{"formula": "MgZnSe2", "sg": "P3m1", "xc": "SevenNet-l3i5 (machine-learned potential)", "elastic tensor component C44 [GPa]": 14.62}
{"formula": "ordered Zr0.5Ti0.5O2", "sg": "Pc", "xc": "r²SCAN", "computed min. direct gap [eV]": 3.503, "observed": "Zr0.5Ti0.5O2 (alloy, Pbcn): band gap = 3.65 eV (diffuse reflectance at room temperature)"}